hybrid DFT (HSE06) gives the (010) surface of Sc2HfPd3Ge3 (Amm2) (11.6 Å film) (remark: doubtful: it includes the strain energy of another functional's geometry) a surface energy σ of 1.77 J/m^2.
DFT-PBEsol predicts that the (010) surface of Co2Pt6Ni (Fmmm) (16.8 Å film) has a total magnetic moment per atom of 0.78 Bohr magnetons per atom.
HSE06+D3(BJ) gives the point defect S_Se (site 5 of 7) in ordered W₀.₇₅Mo₀.₂₅Se₁.₇₅Te₀.₂₅ (Pm) (1/28 substitution) an energy of substitution of -0.52 eV.
r²SCAN+rVV10 gives the point defect Ir_Al in gahnite (zinc aluminate) (1/8 substitution) an energy of substitution of 7.10 eV.
hybrid DFT (HSE06) predicts that the point defect P_S in ordered Hf₂Se₀.₅S₀.₅ (P6̄m2) (1/4 substitution) has an energy of substitution of 0.32 eV.
r²SCAN+D3(BJ)-ATM predicts that francium thallium tantalum oxide (Fr₂TlTaO₄) (Imm2) has a theoretical largest energy gap near the Fermi level of 4.040 eV and a theoretical energy of the lowest unoccupied state relative to the highest occupied state of 4.040 eV.
DFT-PBEsol gives the point defect Oᵢ× in stishovite (silicon(IV) oxide) (P4₂/mnm) (24-atom host supercell) a theoretical largest energy gap near the Fermi level of 5.247 eV and a theoretical energy of the lowest unoccupied state relative to the highest occupied state of 5.247 eV. In experiments on undoped SiO2 (P42/mnm), the optical gap is 8.75 eV (single crystal, 290 K, optical absorption threshold).
MS0 predicts that a (100) slab of Fe₇Co intermetallic (I4/mmm) (film thickness 9.9 Å) has a total magnetic moment per atom of 2.59 Bohr magnetons per atom.
DFT-PBEsol predicts that a (101)-oriented Br2 Cl4 K2 Ru1 surface (I4/mmm) (film thickness 11.4 Å) has a D(E) averaged from about 0.2 eV below to about 0.2 eV above E_F of 0.641 states/eV per atom, a spin polarisation in the vicinity of the Fermi level of -99.91 % and a maximum spin magnetic moment on a single atom of 1.304 μ_B.
hybrid DFT (HSE06) predicts that CePd₂Al₇In intermetallic (Cm) has a total magnetic moment per atom of 0.09 Bohr magnetons per atom.
DFT (r2SCAN) gives the point defect Mn_Cr in MoCr₄Pt intermetallic (F4̄3m) (1/16 substitution) an a-axis lattice constant of 6.709 Å, a mean distance between the dopant and its 6 nearest neighbours of 2.366 Å and a ΔV_atom/V_atom of -0.339 %.
r²SCAN+D3(BJ) gives PtTa2S2Se4 (C2/m) a formation energy of -0.87 eV atom⁻¹.
mTASK predicts that a 2D form of manganese(II) fluorosulfate (P3̄) (2-layer slab) has a total magnetic moment per atom of 0.45 Bohr magnetons per atom.
DFT (r2SCAN) predicts that a (010)-oriented Al2 In1 Ir2 Ni1 Ti3 surface (Amm2) (film thickness 18.7 Å) has a workfunction of 4.32 eV.
DFT-PBEsol gives the point defect Zn_Ga (next to 4 As) in ordered In₀.₅Ga₀.₅As₀.₇₅Sb₀.₂₅ (Pmm2) (1/8 substitution) a theoretical energy of the lowest unoccupied state relative to the highest occupied state of 0.000 eV.
r²SCAN+rVV10 gives the point defect P_Se (next to 1 Nb and 2 Ti) in a sheet of niobium titanium selenide (Nb₂TiSe₆) (1/18 substitution) (remark: doubtful) an energy of substitution of 1.22 eV.